Computed values

1. tetragonal AgAlSi₂P₄ in #82: HSEsol calculated VBM–CBM gap 1.8 eV
2. monoclinic LaLuWO₆ in #4: HSE06 calculated VBM–CBM gap 4.2 eV
3. hexagonal CaZrSe₂ in #194: HSE06 calculated VBM–CBM gap 0.5 eV
4. rhombohedral Rb₃LuBr₆ in #167: DD-r2SCANH with spin-orbit coupling calculated VBM–CBM gap 7.5 eV
5. tetragonal SrNi₂B₂C in #139: PBE calculated VBM–CBM gap 0.0 eV
6. monoclinic Cs₂CuSb in #12: HSE06 calculated VBM–CBM gap 1.5 eV
7. CuMn3O4 in R3m: r2SCAN calculated VBM–CBM gap 0.0 eV
8. CuBe3AlSe5 in P1: r2SCANh calculated VBM–CBM gap 3.0 eV
9. GdZnBr5 in P4/n: r2SCAN+rVV10 calculated VBM–CBM gap 3.1 eV
10. monoclinic NaClO₄·H₂O in #15: evGW0 calculated VBM–CBM gap 10.4 eV
11. tetragonal LaPt₂Ge₂, non-spin-polarized: r2SCAN calculated VBM–CBM gap 0.0 eV; vs measured: LaPt2Ge2 (P21/c): band gap = 0 eV (a metal, no gap)
12. orthorhombic Ca₂AsN₃ in #36: HSE06 calculated VBM–CBM gap 4.0 eV
13. trigonal In₂WO₄ in #164: r2SCAN calculated VBM–CBM gap 2.3 eV
14. tetragonal Zr₅Ir₈Pt₂Cu₅ in #83: r2SCAN calculated VBM–CBM gap 0.0 eV
15. Li2ZrS3 in C2/m: r2SCAN calculated VBM–CBM gap 1.5 eV
16. orthorhombic Be₄TeSe₃ in #31: HSEsol calculated VBM–CBM gap 3.5 eV
17. Th3As4 in I-43d: HSE06 with spin-orbit coupling calculated VBM–CBM gap 0.5 eV; vs measured: band gap = 0.43 eV (experimental value quoted from the Gmelin handbook)
18. monoclinic K₂MgZrS₄ in #10: r2SCAN+rVV10 calculated VBM–CBM gap 1.5 eV
19. orthorhombic AlP₂O₅N in #42: DD-r2SCANH calculated VBM–CBM gap 9.8 eV
20. Li3SbS4 in Pmn21: r2SCAN+rVV10 calculated VBM–CBM gap 2.6 eV
21. rhombohedral GaAl₃O₆ in #148: HSE06 calculated VBM–CBM gap 6.9 eV; vs measured: GaAl3O6 (alloy, R-3c): band gap = 7.88 eV (film, XPS energy-loss onset)
22. marcasite-type RuTe₂ in #58: r2SCAN+rVV10 calculated VBM–CBM gap 0.5 eV; vs measured: RuTe2 (phase not stated): band gap = 0.25 eV
23. trigonal K₂PtAs₂Se₆ in #147: DD-r2SCANH with spin-orbit coupling calculated VBM–CBM gap 1.4 eV
24. rhombohedral PbPtCl₆ in #148: r2SCAN+rVV10 calculated VBM–CBM gap 1.6 eV
25. orthorhombic CsAuO₂ in #63: r2SCAN+rVV10 calculated VBM–CBM gap 2.0 eV
26. monoclinic SrLa₃Fe₄O₁₂ in #11: r2SCAN+U calculated VBM–CBM gap 0.0 eV
27. tetragonal RaBaZr₂O₆ in #123: HSE06 calculated VBM–CBM gap 4.7 eV
28. rhombohedral Ca₂Ag₆Al₁₁ in #166: r2SCAN calculated VBM–CBM gap 0.0 eV
29. orthorhombic NSe₂Br₃ in #42: HSE06 calculated VBM–CBM gap 1.6 eV
30. tetragonal BaCe₃O₄Cl₄ in #99: PBE calculated VBM–CBM gap 0.0 eV
31. Au2Be in I4/mmm: r2SCAN calculated VBM–CBM gap 0.0 eV
32. rhombohedral CoNiBe₂ in #166: r2SCAN calculated VBM–CBM gap 0.0 eV